Calculated properties

crystal & space group & system & method & remark & result & experiment \\
\hline
LaAlO3 & Imma, orthorhombic & Zn-for-Al substitution, site fraction 1/8 & optB86b-vdW & - & net spin moment of the cell 0.999 μB; largest spin moment on one atom 0.112 μB & - \\
Rh & - & (0001)-oriented slab, thickness ≈ 11 Å, Pd substituted for the outermost Rh & PBEsol & - & mean distance to the nearest neighbour 2.666 Å; height between the outermost atoms 8.752 Å; distance from a replaced site to the nearest atom of the rest of the film 2.724 Å & - \\
BaSrZrSnO6 & I-4, tetragonal & - & rigid-ion Morse (force field) & doubtful & shear modulus (Hill average) 94.15 GPa; Young's modulus (Hill average) 235.8 GPa; highest zone-centre vibration of the computed cell 902.9 cm⁻¹; energy of mixing from Sr2ZrSnO6 and Ba2ZrSnO6 in the I4/m structure 6.531 meV/atom; Poisson's ratio (Hill average) 0.252; longitudinal speed of sound in a polycrystal 6.755 km/s & - \\
Pb4S2SeTe & C2/m, monoclinic & - & PET-OMat-S (machine-learned potential) & - & shear modulus (Hill average) 21.83 GPa; Young's modulus (Hill average) 56.73 GPa; Poisson's ratio (Hill average) 0.299; longitudinal speed of sound in a polycrystal 3.152 km/s; transverse speed of sound in a polycrystal 1.687 km/s; elastic Debye temperature 181.1 K & - \\
Mg9Te8S & R3m, rhombohedral & far configuration & PBEsol+D3 & doubtful: it includes the strain energy of another functional's geometry & interaction energy of the pair (negative for attraction) -0.094 eV & - \\
Na3SbS4 & I-43m, cubic & - & PET-OMat-S (machine-learned potential) & - & volume 23.8 Å³ per atom & Na3SbS4 (P-421c): volume = 23.39 Å³/atom (diffraction) \\
NbWTe4 & - & nanosheet & PBE & doubtful & density of states within about 0.4 eV of the Fermi level 0.560 states/eV per atom & - \\
Be2Si2As3P & Pm, monoclinic & - & rSCAN & - & density of states within about 0.4 eV of the Fermi level 0.049 states/eV per atom & - \\
ThTc2Si2 & I4/mmm, tetragonal & neutral Si-on-Tc antisite defect, biaxially strained by +1.6% in the (001) plane (ordered-cell indices), supercell of 25 atoms & r2SCAN & - & density of states within about 0.4 eV of the Fermi level 0.717 states/eV per atom & - \\
(10-10) wurtzite ZnSe surface & P63mc, hexagonal & t_film = 7.0 Å & HSE06@PBE & - & calculated band gap 2.75 eV & bulk ZnSe (wurtzite, P63mc): band gap = 2.8 eV \\
vacancy-ordered double perovskite Cs2SnBr6 & Fm-3m, cubic & - & vdW-DF-cx & doubtful: it includes the strain energy of another functional's geometry & energy of formation -1.70 eV per atom & - \\
InGa2As3 & I-4m2 & - & HSE03 & - & calculated band gap 0.73 eV & - \\
(11-20) beta-CuCl surface & - & t_film = 9.3 Å & PBE+D3(BJ) & - & calculated smallest direct gap 1.345 eV & bulk CuCl (F-43m): band gap = 3.4 eV \\
Hf2ZrCN2 & P-3m1, trigonal & neutral vacancy on the Zr sublattice, 24-atom cell, μ_i = μ_i(pure element) & revPBE & doubtful: it includes the strain energy of another functional's geometry & defect formation energy 2.75 eV & - \\
PtSeTe & P3m1 & sheet, 2 layers & r2SCAN+D3(BJ)-ATM & doubtful & density of states within about 0.2 eV of the Fermi level 0.204 states/eV per atom & - \\
Ge2SiC & P3m1, trigonal & - & GFN1-xTB (tight binding) & - & density of states within about 0.4 eV of the Fermi level 0.174 states/eV per atom & - \\
Sc2AlInN4 & Pmmm, orthorhombic & - & PBE & - & bulk modulus 191 GPa & - \\
(11-20) Ga3P2As surface & P3m1, trigonal & t_film = 3.9 Å & PBEsol & - & mean distance to the nearest neighbour 2.309 Å; distance between the film's outermost nuclei 2.619 Å; shortest distance between two atoms 2.283 Å & - \\
MoSeS & C2/m, monoclinic & - & PET-OMat-S+D3(BJ) (machine-learned potential) & - & energy of formation -0.85 eV per atom & - \\
Ta2W2Mo & R3m, rhombohedral & - & PBEsol & - & density of states within about 0.4 eV of the Fermi level 0.502 states/eV per atom & - \\
Ba2CuO2Cl & R-3m, rhombohedral & Pd-for-Cu substitution, site fraction 1/4 & PBEsol & - & calculated widest gap near the Fermi level 2.068 eV; calculated gap between filled and empty levels 0.000 eV & - \\
Si2GeN4 & P21/m & neutral Si-on-Ge antisite, 42-atom cell, from the pure elements & SevenNet-l3i5 (machine-learned potential) & - & defect formation energy -2.46 eV & - \\
D03-ordered Fe3Co & - & - & LDA & - & net moment 2.39 μB per atom & Fe3Co (phase not stated): saturation moment per atom = 2.5 μB (approximate peak value of Fe-Co alloys near this composition) \\
VW2Si3Ge3 & Cm, monoclinic & - & PBE & - & density of states within about 0.4 eV of the Fermi level 0.311 states/eV per atom; energy of mixing from VW2Si6 and VW2Ge6 in the C2/m structure 32.49 meV/atom & - \\